Within PET-OMat-S (machine-learned potential), orthorhombic Na2PbI4 in Imma, No. 74 (Imma order with 46% unlike pairs) is found to have an energy difference ΔE with respect to the Cmmm ordered configuration of 39.46 meV/atom.

Within TM, RuPd3Ir2Si3 in Imm2 (remark: doubtful: it includes the strain energy of another functional's geometry) is found to have an E_f of -0.55 eV atom⁻¹.

trigonal BiInF6 in P-3, No. 147 was studied in SevenNet-l3i5 (machine-learned potential) (remark: doubtful: it relaxed to a cell whose proportions differ from the given one's by over 8%), where its transverse sound velocity v_t of the polycrystalline aggregate equals 1.724 km s⁻¹ and its Debye temperature from elastic constants equals 210.2 K.

monoclinic LiY2RuO6 in C2/m, No. 12 (at 20 GPa) was studied in HSE06 hybrid DFT, where its maximum first-shell bond length around oxygen equals 2.165 Å and its relative volume variation equals -12.77 %.

Within r2SCAN meta-GGA, hexagonal Zr2SbP in P6_3/mmc, No. 194 is found to have an average DOS within approximately ±0.2 eV of the Fermi level of 0.248 states/eV per atom.

tetragonal MnPd2Ni in P4/mmm, No. 123 was studied in DFT-LDA (remark: not the ground state), where its elastic modulus C12 equals 90.32 GPa, its elastic modulus C13 equals 164.1 GPa, its elastic modulus C33 equals 220.2 GPa, its elastic modulus C44 equals 104.6 GPa, its highest spin magnetic moment among all atomic sites equals 3.525 Bohr magnetons and its element-resolved orbital moment for the most magnetic element equals 0.022 Bohr magnetons.

Within DFT (PBEsol), trigonal Pd2AuCuSn4 in P-3m1, No. 164 is found to have a K_0 of 108 GPa.

Within rev-vdW-DF2, NbSn2S3Se3 in R3 is found to have a theoretical energy gap of 0.00 eV.

Within DFT (PBEsol), tetragonal RuAl2B2 in P4/mbm, No. 127 is found to have an elastic modulus C33 of 380.4 GPa, an elastic modulus C44 of 71.81 GPa, a Hill-averaged Poisson ratio of 0.267, a v_L (polycrystal) of 8.157 km s⁻¹, a transverse sound velocity v_t of the polycrystalline aggregate of 4.597 km s⁻¹ and a Debye temperature from elastic constants of 700.6 K.

When La2O3 (Ia-3) is measured, the volume is 18.62 Å³/atom (diffraction). orthorhombic La2O3 in Pnma, No. 62 was studied in DFT (PBEsol), where its V/N equals 15.4 Å³/atom.

cubic Ti6Ga2C in Fm-3m, No. 225 was studied in PBEsol+DMFT, where its largest persistent d-electron local moment in the paramagnet equals 0.277 Bohr magnetons, its largest equal-time local magnetic moment of any d shell equals 1.632 Bohr magnetons and its quasiparticle mass enhancement factor m*/m_b equals 1.250.

Ca2AgPd3Al4 in P-4m2 (on the lattice of Sr2AgPd3Al4) was studied in DFT-LDA, where its average DOS within approximately ±0.2 eV of the Fermi level equals 0.507 states/eV per atom.

tetragonal Cu4NiCd in P4/mmm, No. 123 was studied in MACE-MPA-0 (machine-learned potential) (remark: doubtful: it relaxed to a cell whose proportions differ from the given one's by over 8%), where its G_VRH equals 28.87 GPa, its aggregate Young's modulus Y (VRH) equals 79.98 GPa, its elastic modulus C11 equals 120.0 GPa, its elastic modulus C12 equals 116.2 GPa, its elastic modulus C13 equals 107.8 GPa and its elastic modulus C33 equals 144.9 GPa.

Within WC, Sn4SiGe3 in R3m (remark: doubtful: it includes the strain energy of another functional's geometry) is found to have an E_f of 0.10 eV atom⁻¹.

Within r2SCAN meta-GGA, trigonal Hg5BeS3Se3 in P3m1, No. 156 is found to have a density of 7.223 g/cm³, a mean distance to the closest neighbouring atom of 2.476 Å, an a-axis lattice constant of 4.141 Å, a cell length c of 20.83 Å and an average distance from the Be site to its 4 nearest neighbors of 2.374 Å.

Within DD-PBE0, orthorhombic HfPbO4 in Cmmm, No. 65 (on the lattice of HfSnO4) is found to have a theoretical energy gap of 3.47 eV.